Simulation summary

| crystal | symmetry | system | method | result | observed |
|---|---|---|---|---|---|
| monoclinic La$_2$TiVO$_6$ | P2$_1$/c, #14 | - | r2SCAN+U | average volume per atom 12 Å³/atom | - |
| KCdSb | P4/nmm | - | HSEsol | magnetic moment per atom 0.0 μ_B/atom | - |
| orthorhombic Sc$_3$Ti$_2$VSi$_3$ | Pmmn, #59 | - | DFT (PBE) | magnetic moment per atom 0.0 μ_B/atom | - |
| orthorhombic KCu$_3$Te$_3$ | Cmcm, #63 | - | r2SCAN+rVV10 | magnetic moment per atom 0.0 μ_B/atom | - |
| orthorhombic silver permanganate | Cmcm, #63 | - | DFT (r2SCAN) | formation energy -1.0 eV/atom | - |
| monoclinic Sc$_3$BeZn$_2$Al$_3$ | C2/m, #12 | - | DFT (r2SCAN) | magnetic moment per atom 0.0 μ_B/atom | - |
| IrSb3 | Im-3 | - | hybrid DFT (HSE06) | calculated smallest valence-to-conduction band separation at the same k-point 0.68 eV | - |
| cubic iron(III) niobate | F$\bar{4}$3m, #216 | - | DFT (PBE) | maximum on-site magnetic moment 3.52 μB; saturation magnetic polarisation J$_s$ 0.00 T; energy gain of the FM state over the most stable alternative spin configuration -49.6 meV per magnetic atom | - |
| orthorhombic TlW$_2$O$_6$ | Ima2, #46 | spin-unpolarized | DFT (r2SCAN) | average volume per atom 15 Å³/atom | - |
| tetragonal selenium dioxide | P4$_2$/mbc, #135 | - | DFT (r2SCAN) | magnetic moment per atom 0.0 μ_B/atom | - |
| rhombohedral Rb$_2$SrGe$_4$ | R3m, #160 | - | an optimally tuned hybrid (PBE-based, with a spin-orbit correction) | calculated optimally tuned hybrid-functional separation between the lowest direct gap and the fundamental gap 0.16 eV | - |
| monoclinic Fr$_2$TlScCl$_6$ | P2$_1$, #4 | - | HSEsol | formation energy -2.0 eV/atom | - |
| trigonal palladium pyrophosphate | P$\bar{3}$1m, #162 | - | hybrid DFT (HSE06) | calculated smallest valence-to-conduction band separation at the same k-point 3.19 eV | - |
| hexagonal TmPt$_2$Sn | P6$_3$/mmc, #194 | - | DFT (r2SCAN) | formation energy -1.1 eV/atom | - |
| orthorhombic Cs$_2$MnP$_2$O$_7$ | Pmmn, #59 | bands: r2scan | constrained RPA (on r2SCAN's bands without spin) | U_cRPA (frontier d bands) 6.4 eV; J$_H$ (cRPA, frontier d bands) 0.53 eV; U/W (cRPA, frontier d bands) 2.06; interionic electron-transfer cost normalised to the hopping-induced spread of the orbitals 10.39 | - |
| orthorhombic Zn$_2$MnPI$_3$ | Pmmn, #59 | - | DFT (r2SCAN) | formation energy -0.6 eV/atom | - |
| cubic potassium fluoride | Pm$\bar{3}$m, #221 | - | DFT (r2SCAN) | high-frequency dielectric constant ε$_∞$ (r2SCAN) 2.11 | KF (Fm-3m): electronic permittivity 1.85 |
| triclinic K$_4$SnSb$_2$F$_{14}$ | P$\bar{1}$, #2 | - | DFT (r2SCAN) | magnetic moment per atom 0.0 μ_B/atom | - |
| hexagonal CaNi$_2$RhB$_2$ | P6/mmm, #191 | - | DFT (r2SCAN) | average volume per atom 12 Å³/atom | - |
| hexagonal MnPO$_3$F | P6$_3$mc, #186 | - | r2SCAN+rVV10 | magnetic moment per atom 0.0 μ_B/atom | - |
| orthorhombic CsK$_3$B$_{12}$H$_{32}$ | Pmm2, #25 | - | DFT (r2SCAN) | formation energy -0.3 eV/atom | - |
| InCr5Te8 | C2/m | - | DFT (PBE) | calculated band gap E$_g$ 0.0 eV | - |
| rhombohedral LiRh$_6$B | R$\bar{3}$, #148 | - | DFT (r2SCAN) | formation energy -0.1 eV/atom | - |
| tetragonal molybdenum disilicide | - | compare: mixture | RPBE | V$_0$ (RPBE) 13.75 Å³/atom; energy of formation E$_f$ at the RPBE level -0.462 eV/atom | volume 13.42 Å³/atom (diffraction), formation enthalpy -131.9 kJ/mol, or -0.4557 eV/atom (298 K) |
| monoclinic strontium orthogermanate | P2$_1$/c, #14 | - | DFT (r2SCAN) | formation energy -2.7 eV/atom | - |
| cubic HfPtSb | F$\bar{4}$3m, #216 | - | DFT (r2SCAN) | magnetic moment per atom 0.0 μ_B/atom | - |
| tetragonal K$_3$Co$_4$F$_{13}$ | I4/mmm, #139 | - | DFT (r2SCAN) | formation energy -2.5 eV/atom | - |
| orthorhombic NbIBr$_3$ | Immm, #71 | - | r2SCAN+rVV10 | average volume per atom 31 Å³/atom | - |
| monoclinic Rb$_2$PH$_2$ | Cm, #8 | - | DFT (r2SCAN) | formation energy -0.3 eV/atom | - |
| rock-salt lanthanum antimonide | Fm$\bar{3}$m, #225 | spin-unpolarized | DFT (r2SCAN) | bulk modulus K 55 GPa | LaSb (Fm-3m): bulk modulus 71.5 GPa (powder, high-pressure X-ray diffraction) |
| monoclinic lutetium oxychloride | C2/m, #12 | - | r2SCAN+rVV10 | mass per unit volume 6.67 g/cc; energy relative to the most stable decomposition products 227 meV atom⁻¹; crystal binding energy relative to isolated atoms 6.10 eV/atom | - |
| cubic FrCoFeO$_4$ | F$\bar{4}$3m, #216 | - | r2SCAN+U | mass per unit volume 4.65 g/cc; energy relative to the most stable decomposition products 52 meV atom⁻¹ | - |